Simulation summary

Hf2SrBaO6 (Fm-3m), (001) plane strained biaxially by +1.5% | HSE06@PBE | calculated lowest direct band-gap energy E_dir 5.324 eV
FeTeSe (Pmn21) | rSCAN | calculated lowest direct band-gap energy E_dir 0.908 eV
TiZrPb2O6 (Pmm2), (010) plane strained biaxially by +1.5% | HSEsol | calculated lowest direct band-gap energy E_dir 3.595 eV
SnPbI6 (R3), -2.4% strain applied along the [11-20] axis | r²SCAN+D3(BJ) | calculated lowest direct band-gap energy E_dir 1.000 eV
beta-GaSe | GGA-PBEsol | calculated lowest direct band-gap energy E_dir 0.762 eV [experimental value: smallest direct gap 1.97 eV (powder, diffuse reflectance)]
β-quartz SiO2, (0001) plane strained biaxially by +1% | HSE06@PBE | calculated lowest direct band-gap energy E_dir 7.667 eV [experimental value: unstrained SiO2 (P42/mnm): optical gap 8.75 eV (single crystal, 290 K, optical absorption threshold)]
ordered Sn0.5Ge0.5S2, isolated sheet | HSEsol | calculated lowest direct band-gap energy E_dir 1.900 eV
WZrO5 (I4mm) | GGA-PBE | calculated lowest direct band-gap energy E_dir 1.438 eV
Al2CS (R3m) | GGA-PBE | calculated lowest direct band-gap energy E_dir 1.819 eV
TaAlBa2O6 (Fm-3m) | RPBE | calculated lowest direct band-gap energy E_dir 3.584 eV
HfSSe, sheet | HSE | calculated lowest direct band-gap energy E_dir 2.410 eV
Ti3GeO8 (P3m1), (11-20) plane strained biaxially by -1% | GGA-PBEsol | calculated lowest direct band-gap energy E_dir 3.579 eV
Na2HCl (P4/mbm) | r²SCAN | calculated lowest direct band-gap energy E_dir 3.893 eV
ordered In0.2Al0.8Sb (R3m), under an applied pressure of 2 GPa | PBE0 | calculated lowest direct band-gap energy E_dir 2.264 eV
Si2GeO6 (C222), (001) plane strained biaxially by -2% | HSE06@PBE | calculated lowest direct band-gap energy E_dir 6.706 eV
Ga2InYO6 (P-3m1) | MS2 | calculated lowest direct band-gap energy E_dir 2.467 eV